Simulation summary

When Ti2GeO6 (C222, #21) is calculated with MACE-MPA-0 (machine-learned potential), the volume is 19 Å^3/atom.
When In3NAs2 (P3m1) is calculated with DFT-PBE, the volume is 25 Å^3/atom.
We ran SevenNet-0 (machine-learned potential) on SrO2 (strontium peroxide) (I4/mmm, #139) and found that its volume is 15 Å^3/atom. Experimentally, SrO2 (I4/mmm) has a volume of 13.76 Å³/atom (diffraction).
When ordered Mg0.5Zn0.5O (P3m1, #156) (ε_[1-100] = -0.5%, uniaxial) is calculated with PET-OMAD-S (machine-learned potential), the volume is 12 Å^3/atom.
We ran MEAM (force field) on NiCu (Cmmm) and found that its volume is 11 Å^3/atom.
When Fe (iron) (I-43m, #217) is calculated with PET-OMat-S (machine-learned potential), the volume is 11 Å^3/atom. In the lab, Fe (Im-3m) shows a volume of 11.78 Å³/atom (diffraction).
We ran PET-OMAD-S+D3(BJ) (machine-learned potential) on Sr2IrVO6 (I4/m, #87) and found that its volume is 11 Å^3/atom.
When Ti3NiSi4 (Pmc21, #26) (ε_biax = +1% in the (001) plane) is calculated with DFT (LDA), the volume is 14 Å^3/atom.
When CdZn2O3 (Cm, #8) is calculated with PET-OMat-S (machine-learned potential), the volume is 14 Å^3/atom.
We ran GFN1-xTB (tight binding) on In6As3SbP2 (P31m) (-2% uniaxial strain along [0001]) and found that its volume is 28 Å^3/atom.
When TiSSe (P-6m2, #187) (ordered, space group P-6m2, 50% unlike pairs) is calculated with PBE+D3(BJ), the volume is 20 Å^3/atom.
When cinnabar mercury telluride is calculated with PBE+D3(BJ)-ATM+SOC, the volume is 30 Å^3/atom. As measured, HgTe (F-43m) has a volume of 33.50 Å³/atom (diffraction).
We ran PBE+D3(BJ) on beta-copper(II) selenide and found that its volume is 19 Å^3/atom. Experimentally, CuSe (P63/mmc) has a volume of 19.31 Å³/atom (diffraction).
We ran DFT-PBEsol on CaSrTi2O6 (P4mm, #99) and found that its volume is 12 Å^3/atom.
When GaAl3B2N6 (P3m1, #156) is calculated with SCAN, the volume is 9 Å^3/atom.
We ran DFT-PBE on W2ZrN3 (P3m1) and found that its volume is 13 Å^3/atom.